Computed values

Compound  Symmetry  Case  Functional  Result  expt.
Ca4Nb2O9  P-3c1, trigonal  -  DD-r2SCANH with spin-orbit coupling  calculated band gap 6.80 eV  -
Ti3CuO  Cmcm  -  r2SCAN  density ρ 5.71 g/cc; energy above the convex hull of competing phases 27 meV atom⁻¹; cohesive energy 5.41 eV/atom; density of states at the Fermi level 0.74 per eV per atom  -
Bi3In3Se8  R-3m, rhombohedral  -  r2SCAN+rVV10  elastic shear modulus 9 GPa; elastic modulus (E) 25 GPa  -
Na2GeO3  Cmc21, orthorhombic  -  HSE06  calculated band gap 4.92 eV  -
forsterite (Mg2SiO4)  Pnma, orthorhombic  -  an optimally tuned hybrid  calculated band gap 8.71 eV  optical gap 8.4 eV (optical absorption and reflectivity)
γ-Nb4N3  I4/mmm  -  r2SCAN  average volume per atom 11.9 Å³ per atom  -
Tl2BeGeTe4  I-42m, tetragonal  -  r2SCAN+rVV10  density ρ 7.04 g/cc; energy above the convex hull of competing phases 19 meV atom⁻¹; cohesive energy 3.12 eV/atom  -
BaSrCeZrO6  P-1, triclinic  (110) face  r2SCAN  γ_surf 1.00 J m⁻²  -
ZrTaN2  P4/mmm  -  r2SCAN  magnetization M 0.00 μ_B/atom  -
Ca4GaSi3  Pmm2, orthorhombic  -  r2SCAN+rVV10  average volume per atom 24.1 Å³ per atom  -
Ba5Bi3  P63/mcm  -  r2SCAN+rVV10, Reuss's bound at 300 K  Reuss bulk modulus at room temperature from dispersion-corrected r2SCAN 23.3 GPa  -
Ba2NiWO6  Fm-3m, cubic  -  HSE06  MFP below which phonons contribute 50% of κ_lat at room temperature (HSE06, BTE) 22.3 nm; HSE06-BTE ratio of four-phonon to total scattering for heat-conducting modes at room temperature 7.9 %  -
MgNiP  Pnma, orthorhombic  -  r2SCAN  bulk resistivity at room temperature 31.5 micro-ohm cm  -
Rb2TeSe4  C2/m, monoclinic  -  r2SCAN+rVV10  density ρ 4.57 g/cc; energy above the convex hull of competing phases -26 meV atom⁻¹; cohesive energy 2.89 eV/atom  -
wurtzite-stannite Cu2CdSiSe4  -  -  r2SCAN  density ρ 5.40 g/cc; energy above the convex hull of competing phases -2 meV atom⁻¹; cohesive energy 3.43 eV/atom  -
YHf3N4  C2/m, monoclinic  -  r2SCAN  average volume per atom 12.2 Å³ per atom  -